Calculated properties

LaMn9Si4 (space group No. 140) / DFT-PBE / volume: 13.0 Å³ per atom
Ru3Pt (space group No. 221) / DFT-PBEsol / volume: 13.7 Å³ per atom
ScGaAl2P4 (space group No. 123), (001) plane strained biaxially by +3% / GFN1-xTB (tight binding) / volume: 17.9 Å³ per atom
GaAl2N3 (space group No. 8), Cm ordering, 50% unlike pairs / DFT-PBE / volume: 11.0 Å³ per atom
BaN2 (space group C2/c), -2.4% uniaxial strain along [100] / DFT-r2SCAN / volume: 18.3 Å³ per atom; vs measured: unstrained BaN2 (C2/c): volume 18.39 Å³/atom (295 K, diffraction)
Cd3S2Se (space group R3) / PET-MAD-S 1.6+D3(BJ) (machine-learned potential) / volume: 26.0 Å³ per atom
PbGa2O4 (space group No. 9), (001) plane strained biaxially by -1.5% / GFN1-xTB (tight binding) / volume: 17.2 Å³ per atom; vs measured: unstrained PbGa2O4 (P1): volume 15.07 Å³/atom (diffraction)
Ta3VS10 (space group No. 25) / DFT-PBE / volume: 22.1 Å³ per atom
Mg3S2Se (space group No. 119) / PET-OMat-S (machine-learned potential) / volume: 24.3 Å³ per atom
Ge2N2O (space group No. 36) / MACE-MPA-0 (machine-learned potential) / volume: 14.2 Å³ per atom; vs measured: volume 13.68 Å³/atom (diffraction)
AgSn2As2 (space group No. 166) / DFT (LDA) / volume: 22.6 Å³ per atom
AuNi2Sn (space group Ama2) / DFT-PBE / volume: 15.5 Å³ per atom
GaAlBN3 (space group No. 156), pressure: 9 GPa / DFT-r2SCAN / volume: 8.9 Å³ per atom
MgZnSiO4 (space group No. 74), uniaxially strained by -2.4% along [010] / DFT-PBEsol / volume: 9.5 Å³ per atom
InB6Sb7 (space group R3m) / DFT-PBE / volume: 20.9 Å³ per atom
C3Si2 (space group No. 160) / DFT-PBEsol / volume: 9.7 Å³ per atom
Si4GeCSn2 (space group Cm), +0.75% biaxial strain in the (001) plane / TPSS / volume: 21.4 Å³ per atom
Ti2SnO6 (space group C222) / RPBE / volume: 21.8 Å³ per atom
Zr2N2O (space group No. 9) / DFT-r2SCAN / volume: 12.9 Å³ per atom
wurtzite CdTe / DFT-PBE / volume: 35.9 Å³ per atom; vs measured: CdTe (F-43m): volume 34.01 Å³/atom (diffraction)
ZrTaC2 (space group No. 25) / DFT-PBE / volume: 12.6 Å³ per atom
BaPtGe (space group No. 198) / DFT-PBE / volume: 26.8 Å³ per atom; vs measured: volume 25.59 Å³/atom (diffraction)
Lu2AgTl (space group No. 225), pressure: 6 GPa / optB88-vdW / volume: 22.3 Å³ per atom
TiC (space group P63/mmc) / DFT-PBEsol / volume: 11.8 Å³ per atom; vs measured: TiC (Fm-3m): volume 10.13 Å³/atom (diffraction)
ZnO (space group F-43m) / DFT-PBE / volume: 12.3 Å³ per atom; vs measured: ZnO (P63mc): volume 11.90 Å³/atom (293 K, diffraction)
MgZnSn2O6 (space group No. 146), (0001) plane strained biaxially by +2% / rigid-ion Morse (force field) / volume: 11.6 Å³ per atom
SrCaZrMnO6 (space group No. 47) / DFT-PBEsol / volume: 12.2 Å³ per atom
fluorite-type SiO2 / rigid-ion Morse (force field) / volume: 8.2 Å³ per atom; vs measured: SiO2 (P3221): volume 12.55 Å³/atom (diffraction)
Ti4CN3 (space group Pmmm), +4.5% biaxial strain in the (001) plane / DFT-PBEsol / volume: 10.1 Å³ per atom
Al4P3As (space group No. 121) / rSCAN / volume: 21.0 Å³ per atom
hcp Mg, (11-20) plane strained biaxially by -2.4% / vdW-DF-cx / volume: 22.2 Å³ per atom; vs measured: unstrained Mg (P63/mmc): volume 23.79 Å³/atom (diffraction)
Ni, spin-restricted / DFT-PBE / volume: 10.8 Å³ per atom; vs measured: Ni (Fm-3m): volume 10.94 Å³/atom (diffraction)